DFT results

ScInO3 (P63/mmc), at 9 GPa by PET-OMat-S (machine-learned potential) => average volume per atom 12.6 Å^3/atom
TiZr3O8 (Pmmm, No. 47) by DFT-PBEsol => average volume per atom 10.4 Å^3/atom
BST50 (BaSrTi2O6) (P4/mmm, No. 123), -2% biaxial strain in the (110) plane by DFT-PBE => average volume per atom 12.3 Å^3/atom
rhombohedral BaTiO3 (R3m), +1.2% biaxial strain in the (0001) plane by vdW-DF-cx => average volume per atom 13.1 Å^3/atom [measured: unstrained BaTiO3 (R3m): volume = 12.85 Å³/atom (diffraction)]
SrPbP (P-6m2) by DFT-PBE => average volume per atom 30.0 Å^3/atom
delta-tungsten mononitride (P-6m2, No. 187), at 16 GPa by DFT-PBE => average volume per atom 9.9 Å^3/atom [measured: WN (P-6m2) at ambient pressure: volume = 10.23 Å³/atom (diffraction)]
HfSiC2 (P6_3mc, No. 186), +0.8% biaxial strain in the (0001) plane by PET-MAD-S 1.6 (machine-learned potential) => average volume per atom 13.3 Å^3/atom
HfZr3C2N2 (Cm, No. 8), -1.5% biaxial strain in the (100) plane by DFT-PBE => average volume per atom 12.2 Å^3/atom
IrNi3GeSi3 (Pm) by DFT-PBEsol => average volume per atom 12.8 Å^3/atom
Cs2Au2I3Cl3 (Fmm2, No. 42), +2.4% uniaxial strain along [001] by DFT-PBE => average volume per atom 39.8 Å^3/atom
Ga2Al2As3Bi (Pm, No. 6), -1% uniaxial strain along [100] by DFT-PBE => average volume per atom 25.8 Å^3/atom
MgGeN2 (R3m) by PET-OMAD-S+D3(BJ) (machine-learned potential) => average volume per atom 11.7 Å^3/atom
ScGe2SbTe5 (P3m1, No. 156), -3% biaxial strain in the (0001) plane by rev-vdW-DF2 => average volume per atom 28.1 Å^3/atom
MoGeO4 (I-4m2, No. 119), at 6 GPa by SevenNet-0+D3(BJ) (machine-learned potential) => average volume per atom 11.7 Å^3/atom
K2WOF4 (Cmcm, No. 63) by CHGNet 0.3.0 (machine-learned potential) => average volume per atom 18.5 Å^3/atom
GaAl3O6 (R3, No. 146) by SevenNet-0 (machine-learned potential) => average volume per atom 9.1 Å^3/atom
BaSr2MgSi2O8 (P-3m1, No. 164) by SevenNet-0+D3(BJ) (machine-learned potential) => average volume per atom 13.2 Å^3/atom
Ta4VC5 (C2/m, No. 12) by DFT (r2SCAN) => average volume per atom 10.8 Å^3/atom
BaSnN2C2S2Cl2 (Pm), +1.6% biaxial strain in the (001) plane by PET-OMat-S (machine-learned potential) => average volume per atom 23.8 Å^3/atom
Ge2As2Te5 (P-3m1, No. 164), +1.2% biaxial strain in the (0001) plane by rev-vdW-DF2 => average volume per atom 28.7 Å^3/atom
K5AgS3 (P-62m, No. 189), +3% biaxial strain in the (0001) plane by MACE-MPA-0 (machine-learned potential) => average volume per atom 35.0 Å^3/atom
silicon disulfide (SiS2) (P3_221, No. 154) by DFT (LDA) => average volume per atom 20.2 Å^3/atom [measured: SiS2 (I-42d): volume = 21.34 Å³/atom (diffraction)]
tantala (Ta2O5) (Cmmm, No. 65), -1% uniaxial strain along [010] by DFT-PBE => average volume per atom 14.1 Å^3/atom [measured: unstrained Ta2O5 (Pmmm): volume = 12.73 Å³/atom (diffraction)]
Nb7Co6 mu phase, -0.5% uniaxial strain along [0001] by PET-MAD-S 1.6 (machine-learned potential) => average volume per atom 14.2 Å^3/atom
TaNbN2 (Pmm2) by PET-OMat-S (machine-learned potential) => average volume per atom 11.0 Å^3/atom
fcc indium by PET-OMat-S (machine-learned potential) => average volume per atom 27.5 Å^3/atom [measured: In (I4/mmm): volume = 26.02 Å³/atom (diffraction)]
CoPt2Ni (Pmmm, No. 47) by DFT-PBEsol => average volume per atom 12.9 Å^3/atom
Ba2LaCu2VO8 (P4/mmm, No. 123) by DFT (r2SCAN) => average volume per atom 12.9 Å^3/atom
KScTi2O6 (I-42m, No. 121), at 3 GPa by DFT-PBEsol => average volume per atom 10.7 Å^3/atom
MnPdCo2 (P4mm, No. 99), +0.75% uniaxial strain along [001] by DFT-PBE => average volume per atom 12.7 Å^3/atom
Cs2Sr2Cl3I3 (P-4m2, No. 115) by DFT-PBEsol => average volume per atom 42.8 Å^3/atom
2H-SiGe, +1.2% biaxial strain in the (11-20) plane by Tersoff (force field) => average volume per atom 21.6 Å^3/atom